Calculated properties

crystal	symmetry	case	theory	remark	result	lab value
Cr3Si	Fm-3m, no. 225	-1.6% [001] uniaxial strain	r²SCAN-L	doubtful	mean atomic volume 11.6 Å³/atom	unstrained Cr3Si (Pm-3n): volume 11.81 Å³/atom (diffraction)
V2Mn3Al	P4/mmm, no. 123	-	AM05	doubtful	magnetic moment per atom 0.42 Bohr magnetons per atom	-
SnB2TiO6	R-3, no. 148	under biaxial strain of +1.6% in the (11-20) plane, other dimensions fixed	r²SCAN	without LO-TO splitting	ω_max(Γ) 1203 cm^-1	-
Ti2WIn	P4/mmm, no. 123	-	HSE03+SOC	-	lowest zone-centre optic mode frequency (negative when imaginary) 121.5 cm^-1	-
ZrO2	P42/nmc	-	r²SCAN	-	lowest zone-centre optic mode frequency (negative when imaginary) 102.1 cm^-1; one-third of the trace of the high-frequency dielectric tensor 5.073; static refractive index n(0) averaged over directions 2.252; extraordinary minus ordinary refractive index -0.132	electronic permittivity 4.9 (tetragonal, orientation average); ZrO2 (baddeleyite, P21/c): size of the birefringence 0.07 (single crystal, at 589 nm); ZrO2 (tetragonal, P42/nmc): refractive index 2.05 (film, visible region, approximate)
LaAuSb	P3m1	-	BEEF-vdW	-	average DOS within approximately ±0.2 eV of the Fermi level 0.670 states/eV per atom; mean magnitude of the group velocity on the Fermi surface 3.518 10⁵ m/s; polarization-averaged intraband plasma energy 3.077 eV; intraband plasma energy for polarisation parallel to the basal plane 2.928 eV; bare c-axis plasma frequency ω_p,c 3.355 eV; ρ × λ (directional average) 20.82 10⁻¹⁶ Ω m²	-
TaB2	Pmmn	on the lattice of WB2	WC	-	average DOS within approximately ±0.2 eV of the Fermi level 0.494 states/eV per atom	-
CuGa3As2Se2	P-4m2, no. 115	fixed CuAl3As2Se2 cell	r²SCAN	-	nearest-neighbor distance averaged over all atoms 2.424 angstrom; average distance from the Ga site to its 4 nearest neighbors 2.446 angstrom	-
LiAg4Cl5	I4/m, no. 87	-	PBEsol	-	lowest zone-centre optic mode frequency (negative when imaginary) 35.46 cm^-1	-
Ag2HfCl6	P-31m, no. 162	-	LDA	-	enthalpy of formation -1.35 eV per atom	-
InB4N5	Imm2, no. 44	-	LDA	-	enthalpy of formation -0.95 eV per atom	-
MoPdGeSi	Pmn21, no. 31	-	PET-OMat-S (machine-learned potential)	doubtful: it relaxed to a cell whose proportions differ from the given one's by over 8%	enthalpy of formation -0.22 eV per atom	-
Sr8RuPt3	Pm-3m, no. 221	-	HSE06	-	bulk modulus B 33 GPa	-
NbRh3	Pm-3m	-1% biaxial strain in the (111) plane	PBEsol	-	calculated E_g 0.00 eV	-
SnZrCl6	R-3, no. 148	-	PET-OMAD-S (machine-learned potential)	-	mean atomic volume 27.3 Å³/atom	-
NbWTiC3	Cm	-	r²SCAN+SOC	-	calculated E_g 0.00 eV	-